First-principles data

Task: estimate the HSE06 hybrid DFT result for NaZnInMoN₄ (Pc).
Answer: net magnetization 0.00 μB per atom

Q: What does r2SCAN meta-GGA give for YTa2NbO6 (Ama2)?
A: The modulus of elasticity in shear is 115 GPa and the E-modulus is 284 GPa.

Q: What does r2SCAN meta-GGA give for Bi₆UO₁₂ (R-3)?
A: The ρ_calc is 8.96 g/cm³ and the cohesive energy Ec is 4.55 eV/atom.

Task: estimate the r2SCAN meta-GGA result for Pb₂Rh₂O₇ (Fd-3m).
Answer: net magnetization 0.00 μB per atom

When CsSrI3 (Cmcm) is measured, the density is 4.25 g/cm³ (single crystal, Eu-doped).
Q: What does r2SCAN meta-GGA give for cesium strontium iodide (Cmcm)?
A: The ρ_calc is 4.11 g/cm³, the formation energy ΔEcp relative to the most competing phases is -11 meV atom⁻¹ and the cohesive energy Ec is 3.17 eV/atom.

Q: What does linear response in PBEsol, with spin-orbit coupling give for Pd₃Bi₅Te (P3m1)?
A: The λep including spin-orbit effects is 0.45.

Q: What does HSE06 hybrid DFT give for tantalum orthoborate (I4₁/amd) (temperature: 300)?
A: The κL along the highest-κL direction (BTE, HSE06, 300 K) is 55.92 W/(m K), the isotopically pure mean κL at 300 K (HSE06, BTE) is 48.66 W/(m K), the fraction of the scattering of heat-carrying phonons arising from four-phonon (4ph) processes in an HSE06 Boltzmann transport calculation at 300 K is 2.3 %, the cutoff MFP giving half of the total lattice thermal conductivity at 300 K by the BTE with the HSE06 hybrid functional is 200.2 nm, the κph(300 K) along a from HSE06 Boltzmann transport calculations is 44.77 W/(m K) and the κph,b (300 K, HSE06 BTE) is 44.77 W/(m K).

Q: What does r2SCAN meta-GGA give for Ca₅La₃Cu₈O₁₆ (P4/mmm)?
A: The ΔHf is -2.15 eV/atom.

Task: estimate the HSE06 hybrid DFT result for SrLaZrTaO₄N₂ (P2₁).
Answer: total (electronic + ionic) dielectric constant 55.9

Task: estimate the r2SCAN+DMFT at 600 K with no U on the anions result for CrMoO3 (R3c) (double counting: following, bands: r2scan, kelvin: 600, wavelength: 633).
Answer: reflectance at a wavelength of 633 nm from dynamical mean-field theory 25 %, α(633 nm) from DMFT 16.6 per μm, photon energy at α = 5 × 10⁴ cm⁻¹ for an insulator in DMFT 1.2 eV and α_sol (200 nm film, DMFT) 79 %

Q: What does r2SCAN+rVV10 give for O1-nickel(IV) oxide (P-3m1)?
A: The modulus of elasticity in shear is 54 GPa and the E-modulus is 134 GPa.

Task: estimate the r2SCAN meta-GGA result for Ag₂ZnTiSe₄ (I-42m).
Answer: mean atomic volume 25.1 Å³ per atom

Q: What does r2SCAN meta-GGA give for BeSiSe₃ (Cc)?
A: The calculated direct gap Eg^dir is 1.89 eV.

Task: estimate the r2SCAN meta-GGA result for the (110) surface plane of RuIr₂O₆ (P4₂/mnm).
Answer: surface energy σ 1.64 J/m²

Task: estimate the r2SCAN meta-GGA result for the (331) surface plane of cubic Laves phase LuCo₂ (Fd-3m).
Answer: surface energy σ 1.85 J/m²

Q: What does HSE06 hybrid DFT give for ZnHfN₂ (Pna2₁)?
A: The net magnetization is 0.00 μB per atom.

Task: estimate the HSE06 hybrid DFT result for NaAgSbAs (Pna2₁).
Answer: calculated direct gap Eg^dir 1.09 eV, ρ_calc 5.38 g/cm³ and formation energy ΔEcp relative to the most competing phases 33 meV atom⁻¹

Task: estimate the r2SCAN meta-GGA result for ScGa₂RhO₆ (Cm).
Answer: modulus of elasticity in shear 68 GPa and E-modulus 179 GPa

Task: estimate the HSE06 hybrid DFT result for LiAgTiO₃ (C2/c).
Answer: net magnetization 0.00 μB per atom

Task: estimate the r2SCAN meta-GGA result for Y₂Sc₂Te₃Se₂S₂ (P2/m).
Answer: a-axis lattice thermal conductivity at 300 K (r2SCAN, phonon BTE) 3.21 W/(m K), lattice contribution to the thermal conductivity along b at 300 K (Boltzmann transport, r2SCAN meta-GGA) 3.68 W/(m K), κph ∥ c (300 K, BTE, r2SCAN) 1.10 W/(m K), phonon MFP at 50% of cumulative κL at 300 K from the Boltzmann transport equation with r2SCAN 14.4 nm, average lattice thermal conductivity κL at 300 K without isotope scattering (Boltzmann transport equation, r2SCAN) 2.67 W/(m K) and four-phonon scattering fraction for heat-carrying modes at 300 K from the Boltzmann transport equation with r2SCAN 15.1 %

Q: What does r2SCAN+rVV10 give for CsKSb (Pnma)?
A: The ρ_calc is 3.92 g/cm³, the formation energy ΔEcp relative to the most competing phases is 15 meV atom⁻¹ and the cohesive energy Ec is 2.09 eV/atom.

Task: estimate the strained cells' stresses (r2SCAN+rVV10) result for KSnSb (P6₃mc) (temperature: 600, carriers: electrons, doping: 19).
Answer: AMSET input longitudinal modulus 47 GPa

Q: What does Boltzmann equation in PET-MAD, on a structure that the potential relaxed and DFT didn't give for Ga3Al5O12 (P1) (temperature: 300)?
A: The orientationally averaged κph at T = 300 K from the BTE with MLIP force constants is 18.02 W/(m K), the BTE-calculated κ_latt in the direction of easiest heat flow at 300 K (ML interatomic potential) is 21.15 W/(m K), the lattice thermal conductivity along the least conductive direction at 300 K (BTE, machine-learned potential) is 14.80 W/(m K), the κL,max/κL,min at 300 K (MLIP, BTE) is 1.43, the average isotopically pure lattice thermal conductivity at 300 K (BTE, machine-learning potential) is 18.20 W/(m K) and the avg. phonon linewidth/frequency (300 K, BTE, ML potential) is 0.94 %.

Task: estimate the r2SCAN+U result for KCoO2 (R-3m) (temperature: 300, grain: 20).
Answer: lattice thermal conductivity along the most conductive direction at 300 K (BTE, r2SCAN+U) 41.20 W/(m K), directionally averaged isotopically pure lattice thermal conductivity κ_lat at 300 K from the Boltzmann transport equation with r²SCAN+U 33.55 W/(m K), four-phonon contribution to the total scattering rate of heat-carrying phonons at 300 K (BTE, r2SCAN+U) 13.0 %, MFP above which phonons contribute half of κL at 300 K from the Boltzmann transport equation with r²SCAN+U 30.5 nm, BTE-calculated LTC along the a axis at 300 K using r2SCAN+U 41.20 W/(m K) and b-axis κL at 300 K from the phonon BTE with r2SCAN+U 41.20 W/(m K)

Q: What does r2SCAN+rVV10 give for CuZn₁₀Mn₁₃Te₂₄ (C222)?
A: The ρ_calc is 5.29 g/cm³, the formation energy ΔEcp relative to the most competing phases is 32 meV atom⁻¹, the cohesive energy Ec is 3.13 eV/atom and the density of states at the Fermi level is 0.10 per eV per atom.

Measurements on LiF (Fm-3m) find a volume of 8.17 Å³/atom (diffraction).
Task: estimate the r2SCAN meta-GGA result for rock-salt lithium fluoride.
Answer: mean atomic volume 7.9 Å³ per atom

Q: What does r2SCANh give for HfTaO₃N (P2₁)?
A: The total (electronic + ionic) dielectric constant is 19.8.

Task: estimate the Ziman's formula (on r2SCAN's electron-phonon coupling, with PBEsol's spin-orbit correction) result for Lu₄SiAsSe₂ (I-4m2) (spin-orbit: if heavy).
Answer: r2SCAN phonon-limited temperature coefficient of resistivity α at 300 K with any correction for spin-orbit coupling 0.361 % per K

Task: estimate the r2SCAN meta-GGA result for ordered K₀.₅Li₀.₅C₆ (P6/mmm).
Answer: bulk elastic modulus 133 GPa

Task: estimate the r2SCAN+rVV10 result for AgBi₃ (R-3m).
Answer: mean atomic volume 29.2 Å³ per atom

Task: estimate the Boltzmann equation in the hybrid HSE06 result for ZrSnO₄ (Pmmm) (temperature: 300).
Answer: average lattice thermal conductivity at 300 K from the Boltzmann transport equation (HSE06) 25.08 W/(m K), lattice thermal conductivity along the least conductive direction at 300 K (BTE, HSE06) 21.17 W/(m K), anisotropy factor κ_lat(max)/κ_lat(min) at T = 300 K from the BTE with the HSE06 hybrid functional 1.52, mean relative phonon linewidth at 300 K (BTE, HSE06) 1.30 % and proportion of lattice thermal conductivity due to interband phonon tunnelling at 300 K (Boltzmann transport, HSE06) 1.83 %

Task: estimate the phonons at Γ and the response to a field (r2SCAN) result for Zn₂AuGaTe₄ (I-42m) (temperature: 600, bands: hse06, carriers: holes, doping: 19).
Answer: AMSET input static dielectric constant ε0 13.3 and effective polar optical phonon energy ħω_po 21 meV